{"formula": "BaMgO2", "sg": "P4/nmm", "case": "at 12 GPa", "xc": "HSE", "theoretical electronic band gap [eV]": 4.3}
{"formula": "Hf3S2Se2Te2", "sg": "C2/m", "xc": "r²SCAN+D3(BJ)", "density of electronic states g(E) within roughly 0.4 eV on either side of the Fermi level [states/eV per atom]": 0.128}
{"formula": "MoSi2-type Au2Al", "sg": "I4/mmm", "xc": "r²SCAN", "density of electronic states g(E) within roughly 0.2 eV on either side of the Fermi level [states/eV per atom]": 0.222, "mean carrier speed at the Fermi energy [10⁵ m/s]": 12.31}
{"formula": "hcp Ni", "sg": "P6_3/mmc", "case": "+1.5% shear strain between [1-100] and [11-20]", "xc": "CHGNet 0.3.0 (machine-learned potential)", "E(ε) − E(0) [meV per atom]": 0.576, "shear stress [GPa]": 1.195}
{"formula": "Pb2SnS3", "sg": "Pmmn", "xc": "DFT-LDA", "theoretical electronic band gap [eV]": 0.0}
{"formula": "VS", "sg": "Pnma", "case": "+0.75% shear strain between [001] and [100]", "xc": "GGA-PBEsol", "lowest Γ-point phonon frequency excluding acoustic modes (imaginary reported as negative) [1/cm]": 131.3}
{"formula": "ordered Zn0.8Hg0.2Te", "sg": "R3m", "xc": "r²SCAN", "crystal density [g/cm³]": 6.113, "⟨d_NN⟩ [Å]": 2.662, "cell parameter a [Å]": 4.383, "c lattice constant [Å]": 53.89, "average of the 4 shortest interatomic distances from the Zn site [Å]": 2.664}
{"formula": "RhNiIn2", "sg": "Fm-3m", "xc": "GGA-PBEsol", "E_form [eV/atom]": -0.2}
{"formula": "ordered Ga0.25Al0.75Sb0.25As0.75", "sg": "R3m", "xc": "SevenNet-l3i5 (machine-learned potential)", "lowest Γ-point phonon frequency excluding acoustic modes (imaginary reported as negative) [1/cm]": 46.54}
{"formula": "Cd4PbS5", "sg": "I4/mmm", "xc": "rev-vdW-DF2", "density of electronic states g(E) within roughly 0.2 eV on either side of the Fermi level [states/eV per atom]": 0.080}
{"formula": "Pb3GeS4", "sg": "Amm2", "xc": "DFT-LDA", "E_form [eV/atom]": -0.5}
{"formula": "ordered W1.5Mo0.5Ru", "sg": "Cmmm", "case": "on the lattice of Nb3MoRu2", "xc": "r²SCAN", "density of electronic states g(E) within roughly 0.2 eV on either side of the Fermi level [states/eV per atom]": 0.904, "intraband plasma frequency ω_p (isotropic average) [eV]": 4.147, "product of resistivity and electron mean free path, averaged over directions [10⁻¹⁶ Ω m²]": 10.54}
{"formula": "ZnO2", "sg": "Pa-3", "case": "+1% biaxial strain in the (110) plane", "xc": "GGA-PBEsol", "remark": "without LO-TO splitting", "ω_max(Γ) [1/cm]": 864}
{"formula": "Y3Sc3RhSi2", "sg": "P-62m", "xc": "WC", "volume per atom [Å^3/atom]": 22}
{"formula": "NaTaF6", "sg": "Fm-3m", "xc": "r²SCAN", "crystal density [g/cm³]": 3.623, "⟨d_NN⟩ [Å]": 1.951, "cell parameter a [Å]": 8.353, "average of the 6 shortest interatomic distances from the Na site [Å]": 2.271, "expt.": "a = 8.28 Å (powder X-ray diffraction)"}
{"formula": "Sb3GaSe2S2Te2", "sg": "Cm", "xc": "DFT-LDA", "remark": "doubtful: it includes the strain energy of another functional's geometry", "E_form [eV/atom]": -0.2}